DFT results

ZrRbKClI$_{3}$Br$_{2}$ (P1) by r2SCAN meta-GGA → cell volume per atom 38.6 Å³/atom
SnCuBa (P6$_{3}$/mmc) by r2SCAN meta-GGA → cell volume per atom 30.2 Å³/atom
SnCdPb$_{2}$Te$_{4}$ (P4mm), -2.4% (110) biaxial strain by HSE06 hybrid DFT → cell volume per atom 31.1 Å³/atom
PtAgAs (F$\bar{4}$3m) by DFT (PBEsol) → cell volume per atom 18.8 Å³/atom
Sc3Ru2Si (P4/mmm) by HISS → cell volume per atom 16.5 Å³/atom
AlAu$_{2}$BaGe (F222) by HSE12s → cell volume per atom 23.2 Å³/atom
cristobalite-type boron arsenate by PET-MAD-S 1.6 (machine-learned potential) → cell volume per atom 11.5 Å³/atom [experiment: volume 11.26 Å³/atom (diffraction)]
Ga$_{3}$Ru (P4$_{2}$/mnm) by B3LYP → cell volume per atom 18.4 Å³/atom [experiment: volume 17.56 Å³/atom (diffraction)]
diantimony triselenide (Fdd2) by HSE06 hybrid DFT → cell volume per atom 31.4 Å³/atom [experiment: Sb2Se3 (Pnma): volume 26.92 Å³/atom (diffraction)]
V$_{4}$N$_{3}$ (I4/mmm) by r²SCAN+D3(BJ)-ATM+SOC → cell volume per atom 9.3 Å³/atom
Sn$_{2}$Pb$_{2}$Se$_{2}$TeS (Cm), uniaxially strained by +0.8% along [010] by HSE06 hybrid DFT → cell volume per atom 29.3 Å³/atom
NaInSe2 (R-3m) by PET-MAD-S 1.6 (machine-learned potential) → cell volume per atom 24.0 Å³/atom [experiment: volume 23.79 Å³/atom (diffraction)]
3R-WSe2 (R3m), +0.5% biaxial strain in the (0001) plane by GFN1-xTB (tight binding) (remark: doubtful: it relaxed to a cell whose proportions differ from the given one's by over 8%) → cell volume per atom 18.9 Å³/atom [experiment: unstrained WSe2 (P63/mmc): volume 20.15 Å³/atom (diffraction)]
Zr$_{6}$C (P$\bar{3}$1m) by r²SCAN+SOC → cell volume per atom 21.3 Å³/atom
PtVSi (Pnma) by DFT (PBEsol) (remark: not the ground state) → cell volume per atom 13.8 Å³/atom
4H-carborundum (P6$_{3}$mc), under an applied pressure of 5 GPa by DFT-LDA → cell volume per atom 9.9 Å³/atom [experiment: SiC (24-layer polytype, R3m) at ambient pressure: volume 10.37 Å³/atom (diffraction)]
gray elemental selenium by PBEsol+D3(BJ) (remark: doubtful: it relaxed to a cell whose proportions differ from the given one's by over 8%) → cell volume per atom 22.2 Å³/atom [experiment: volume 27.26 Å³/atom (diffraction)]
AlFe$_{2}$Mn (Fm$\bar{3}$m) by HSE06 hybrid DFT (remark: not the ground state; doubtful) → cell volume per atom 14.1 Å³/atom
platinum(IV) selenide (R$\bar{3}$m) by r²SCAN+rVV10 → cell volume per atom 22.7 Å³/atom [experiment: PtSe2 (P-3m1): volume 20.18 Å³/atom (diffraction)]
Ta2Zr2GeSi (P4mm) by HISS+SOC → cell volume per atom 17.7 Å³/atom
PbCl2 (Fm-3m) by PET-OMat-S (machine-learned potential) → cell volume per atom 29.4 Å³/atom [experiment: PbCl2 (Pnma): volume 25.91 Å³/atom (diffraction)]
Nb$_{2}$TiZrSi$_{2}$ (P4mm) by PET-MAD-S 1.6 (machine-learned potential) → cell volume per atom 17.4 Å³/atom
Co$_{4}$MoTi$_{5}$ (P4/mmm) by r2SCAN meta-GGA → cell volume per atom 13.4 Å³/atom
In2Se (P-3m1), -1% biaxial strain in the (11-20) plane by optB86b-vdW → cell volume per atom 27.3 Å³/atom
Au$_{2}$AsPO$_{8}$ (C2), uniaxially strained by +2.4% along [010] by PET-OMat-S (machine-learned potential) (remark: doubtful: it relaxed to a cell whose proportions differ from the given one's by over 8%) → cell volume per atom 16.1 Å³/atom
trisilver phosphate (P$\bar{3}$m1) by rVV10 → cell volume per atom 14.3 Å³/atom [experiment: Ag3PO4 (P-43n): volume 13.68 Å³/atom (diffraction)]
B2 AlPt by vdW-DF3-opt2 → cell volume per atom 14.5 Å³/atom
AlAuZr$_{4}$N$_{2}$ (P$\bar{6}$m2) by r²SCAN+SOC → cell volume per atom 16.4 Å³/atom
Ga$_{4}$In$_{3}$P$_{6}$As (R3m), -1.5% (0001) biaxial strain by r2SCAN meta-GGA → cell volume per atom 22.4 Å³/atom
Ca2RhAgGa (Imm2) by MACE-MPA-0 (machine-learned potential) → cell volume per atom 22.6 Å³/atom
Hg$_{2}$Pb$_{5}$S$_{6}$Se (Imm2) by DFT (PBEsol) → cell volume per atom 32.3 Å³/atom
HgNaPS$_{4}$ (I$\bar{4}$) by r²SCAN+SOC → cell volume per atom 26.7 Å³/atom